First-principles data

Within HSE03, FeW3 (Fm-3m, no. 225) is found to have a total magnetic moment per atom of 0.60 μ_B/atom.
InGaAsSb (P4/mmm, no. 123) was studied in PBEsol, where its DOS near EF (about ±0.2 eV) equals 0.550 states/eV per atom and its mean Fermi speed equals 8.311 10⁵ m/s.
Within MACE-MPA-0 (machine-learned potential), Mg5Pd3 (Cmmm, no. 65) is found to have a G_Hill of 25.95 GPa, a VRH-averaged elastic modulus E of 69.28 GPa, a ν (Hill average) of 0.335, a longitudinal wave speed cL in a polycrystal of 4.455 km/s, a polycrystalline shear wave velocity of 2.219 km/s and an elastic Debye temperature θD of 286.3 K.
Co2AuCu2In (P3m1, no. 156) (under 4 GPa) was studied in r2SCAN, where its total magnetic moment per atom equals 0.46 μ_B/atom.
Within OFR2, LaCuIn (P6_3/mmc, no. 194) (keeping the LaZnIn lattice) is found to have a calculated bandgap energy of 0.00 eV.
Ti2NbVO8F2 (Cm) was studied in r2SCAN, where its formation energy per atom equals -3.07 eV atom⁻¹.
Within r2SCAN, Ti2GaC (R3m) (-1% uniaxial strain along [1-100]) is found to have an average lateral strain of 0.184 %.
Within r2SCAN, NaSrHfNbO6 (P4/nmm, no. 129) is found to have a volume of 13.1 Å^3/atom.
AlBr2I (C2/m) was studied in rev-vdW-DF2, where its bulk modulus equals 20 GPa.
Co2B (I4/mcm, no. 140) was studied in AM05, where its DOS near EF (about ±0.2 eV) equals 1.059 states/eV per atom, its spin polarization around the Fermi energy equals -51.23 % and its maximum spin magnetic moment on a single atom equals 0.989 μ_B. As measured, it has an ordered moment of 0.764 μB (for Co, saturation magnetization).
Sc3YGaN5 (Imm2, no. 44) was studied in PBEsol, where its calculated minimum direct band gap equals 0.751 eV.
AuPd2InSn4 (P-3m1) (on the lattice of AuCu2InSn4) was studied in r2SCAN, where its DOS near EF (about ±0.2 eV) equals 0.362 states/eV per atom.
Within r2SCAN, AlFe2Si (Fm-3m, no. 225) is found to have a DOS near EF (about ±0.2 eV) of 0.796 states/eV per atom and a mean Fermi speed of 3.287 10⁵ m/s.
Zr5Ni2Au (P-4m2, no. 115) was studied in SevenNet-0 (machine-learned potential), where its lowest zone-center optical phonon frequency (negative if imaginary) equals 57.05 1/cm.
CuCNS (P6_3mc, no. 186) (-0.8% [1-100] uniaxial strain) was studied in GLLB-SC, where its calculated bandgap energy equals 3.36 eV. Experiment gives unstrained CuCNS (P63mc) a band gap of 3.6 eV.
Within CAM-B3LYP, Mg2MoInO6 (R3, no. 146) ((0001) biaxial strain, ε = +1%) is found to have a maximum spin magnetic moment on a single atom of 0.885 μ_B.